[r²SCAN] CdMg2P2 in P3m1, No. 156, constrained to the Mg2ZnP2 lattice: theoretical band gap = 1.34 eV
[PET-OMat-S (machine-learned potential)] IrCaP in P-6m2, No. 187: energy of formation = -0.93 eV per atom
[r²SCAN] Y3MgO in Pm-3m, No. 221 (remark: without LO-TO splitting): top optical phonon = 355 cm⁻¹
[AK13] K2NiF4-type rubidium tetrafluorozincate: theoretical smallest direct gap = 7.651 eV
[LDA] Sn2Ge3Si3 in Cm: energy of mixing from Ge5Si3 and Sn5Si3 in the Cm structure = 16.48 meV/atom
[HSE] Cd2Ge2As3P in C2, No. 5: hole mass (harmonic mean over directions) = 0.110 m_e, energy of mixing from CdGeP2 and CdGeAs2 in the I-42d structure = 2.883 meV/atom
[PET-OMat-S (machine-learned potential)] Cu3CsS2 in C2/m, No. 12: lowest optical phonon at the zone centre (negative if imaginary) = 42.28 cm⁻¹
[r²SCAN] In5Al3 in Amm2, No. 38: density of states within about 0.4 eV of the Fermi level = 0.441 states/eV per atom, highest zone-centre vibration of the computed cell = 164.0 cm⁻¹
[PBE0] AlAsS4 in I-4, No. 82: theoretical smallest direct gap = 3.811 eV
[GGA-PBEsol] Cu2TaW in P-6m2, No. 187: lowest optical phonon at the zone centre (negative if imaginary) = 59.44 cm⁻¹
[PET-OMAD-S (machine-learned potential)] Ga3Cu2 in P-3m1, No. 164, constrained to the Cu2Al3 lattice: lowest optical phonon at the zone centre (negative if imaginary) = 85.82 cm⁻¹
[rVV10] AgScO2 in P63/mmc, No. 194, (0001) in-plane biaxial strain of -1%: theoretical smallest direct gap = 2.691 eV
[PET-OMat-S+D3(BJ) (machine-learned potential)] CuLuO2 in P63/mmc, No. 194: shear modulus (Hill average) = 57.30 GPa, Young's modulus (Hill average) = 150.4 GPa, elastic constant C11 = 213.1 GPa, elastic constant C12 = 59.33 GPa, elastic constant C13 = 91.60 GPa, elastic constant C33 = 332.1 GPa
[LDA] niobium digermanide in P6222, No. 180 (remark: doubtful: the average over energy may be far from the value at the Fermi level itself, and can even change the other way): density of states within about 0.2 eV of the Fermi level = 0.408 states/eV per atom
[GGA-PBEsol] AlAgSSe in I212121, No. 24: shear modulus (Hill average) = 12.72 GPa, Young's modulus (Hill average) = 35.88 GPa, Poisson's ratio (Hill average) = 0.411, longitudinal speed of sound in a polycrystal = 4.280 km/s, transverse speed of sound in a polycrystal = 1.665 km/s
[PET-OMat-S (machine-learned potential)] stannite ZnCu2SiTe4: mean lattice thermal conductivity at 300 K = 6.062 W/(m K), lattice thermal conductivity across the c axis at 300 K = 6.360 W/(m K), lattice thermal conductivity along the c axis at 300 K = 5.466 W/(m K), mean lattice thermal conductivity at 300 K with a single isotope of each element = 6.202 W/(m K)
[GAM] Sc3In3Ga2N8 in P2/m, +2.4% biaxial strain in the (010) plane, other dimensions held: theoretical smallest direct gap = 1.220 eV
[r²SCAN] Al3Ga3P2Sb4 in P3m1, No. 156, +1.5% [11-20] uniaxial strain, lateral dimensions fixed: lowest optical phonon at the zone centre (negative if imaginary) = 33.13 cm⁻¹
[GGA-PBEsol] Ru4Sr2Ge2AsP in Amm2, No. 38: density of states within about 0.4 eV of the Fermi level = 0.464 states/eV per atom
[PET-OMAD-S (machine-learned potential)] Pb4SrSe2S3 in Immm, No. 71: volume = 27.1 Å³ per atom
[PET-OMAD-S+D3(BJ) (machine-learned potential)] orthorhombic tridymite (silicon dioxide) in C2221, No. 20: volume = 14.4 Å³ per atom [experiment: volume 15.08 Å³/atom (diffraction)]
[HSE] Ca4As2HI in R-3m, No. 166: theoretical band gap = 2.21 eV
[HSE] Y2Ba2O5 in C2/m, No. 12: energy of formation = -3.18 eV per atom
[GGA-PBEsol] Ag2SiS3 in C2/c, No. 15 (remark: doubtful): mean electronic relative permittivity = 7.719, long-wavelength refractive index (mean over directions) = 2.778
[LDA] Au4TeSe in P4mm, No. 99: density of states within about 0.4 eV of the Fermi level = 0.093 states/eV per atom
[r²SCAN] RhKCs2Cl6 in Fm-3m, No. 225: energy of formation = -1.76 eV per atom
[DD-r²SCANH] InKGe2O6 in C2/c, No. 15: theoretical band gap = 6.01 eV
[GGA-PBEsol] ZrTa2Si6 in C222, No. 21 (remark: without LO-TO splitting): top optical phonon = 403 cm⁻¹
[rVV10] HgSn2O2Cl2 in C2/m, No. 12: mean electron mass = 0.51 electron masses
[GGA-PBEsol] AuPtAg10 in Fmmm, No. 69, under biaxial strain of +3% in the (100) plane, other dimensions fixed: theoretical band gap = 0.00 eV
[HISS] SnZnRhRu in F-43m, No. 216 (remark: without LO-TO splitting): top optical phonon = 219 cm⁻¹
[GFN1-xTB (tight binding)] B5N3P2 in Imm2: theoretical smallest direct gap = 1.806 eV